Crystal & Symmetry & System & measured & Theory & Remark & Highest Γ-point phonon frequency [cm-1] \\
\hline
1:2 ordered perovskite barium calcium tantalate & - & - & - & PBEsol & without LO-TO splitting & 822 \\
InGaPSb & R3m, no. 160 & uniaxial strain ∥ [0001]: +3.6%, transverse dimensions constant & - & PET-OMat-S (machine-learned potential) & without LO-TO splitting & 286 \\
Rb2CdF4 & I4/mmm & +1.6% biaxial strain in the (001) plane & - & r2SCAN+D3(BJ)-ATM & without LO-TO splitting & 396 \\
SrGaH$_5$ & F-43m, no. 216 & using the BaGaH$_5$ cell parameters & - & PET-OMAD-S+D3(BJ) (machine-learned potential) & without LO-TO splitting & 1775 \\
Nb$_4$MoN$_5$ & Amm2, no. 38 & - & - & PBEsol & without LO-TO splitting & 584 \\
ScInS$_2$ & P6$_3$/mmc, no. 194 & -1.5% isotropic strain within the (0001) plane & - & PBEsol+D3(BJ)-ATM & without LO-TO splitting & 383 \\
SrLaInSn & F-43m, no. 216 & - & - & r²SCAN & without LO-TO splitting & 121 \\
ordered Sr$_{0.8}$Ca$_{0.2}$S & I4/mmm, no. 139 & - & - & r²SCAN & without LO-TO splitting & 294 \\
Hf$_2$Ge & I4/mcm, no. 140 & - & - & HSE06 & without LO-TO splitting & 253 \\
2H-tantalum disulfide & - & - & highest zone-centre phonon = 400 cm⁻¹ (2H, Raman spectroscopy) & HSE06+D3(BJ) & without LO-TO splitting & 422 \\
Cu$_2$Al$_3$ & P-3m1, no. 164 & under +2.4% shear between [11-20] and [0001] & - & PBEsol & without LO-TO splitting & 356 \\
TlAsF$_6$ (thallium hexafluoroarsenate) & R-3, no. 148 & -1.5% isotropic strain within the (11-20) plane & - & r²SCAN & without LO-TO splitting & 668 \\
LiYTe$_2$ & I4$_1$/amd, no. 141 & - & - & HSEsol+SOC & without LO-TO splitting & 169 \\
MnPd$_2$PtO$_6$ & Cmmm, no. 65 & +0.75% isotropic strain within the (001) plane & - & PBEsol & doubtful; without LO-TO splitting & 723 \\
Rb$_2$GeF$_2$Cl$_4$ & C2/m, no. 12 & - & - & r²SCAN & without LO-TO splitting & 596 \\
KSeO2F & P21/m & +0.8% uniaxial strain along [100] & - & r²SCAN & without LO-TO splitting & 908 \\
ordered Si$_{0.5}$Ge$_{0.1}$Sn$_{0.4}$ & I-4m2, no. 119 & at 4 gigapascals & - & PBEsol & without LO-TO splitting & 379 \\
WTiSi$_3$C$_5$ & P3m1, no. 156 & under uniaxial strain of -2.4% in the [11-20] direction & - & SevenNet-l3i5 (machine-learned potential) & without LO-TO splitting & 824 \\
Si5C & P3m1 & +0.8% biaxial strain in the (0001) plane & - & PBEsol & without LO-TO splitting & 721 \\
Zr2FeRh & P4/mmm & - & - & PBEsol & without LO-TO splitting & 255 \\
ZnGa2SeSTe2 & P1 & -3% biaxial strain in (100), no Poisson relaxation & - & r²SCAN & without LO-TO splitting & 341 \\
Rb$_2$AgInF$_6$ & Fm-3m, no. 225 & - & - & HSE06 & without LO-TO splitting & 515 \\
B$_2$NP & P3m1, no. 156 & - & - & PBEsol & without LO-TO splitting & 976 \\
SrAg$_2$Ga & R-3m, no. 166 & under uniaxial strain of +1.6% in the [1-100] direction & - & SevenNet-0 (machine-learned potential) & without LO-TO splitting & 134 \\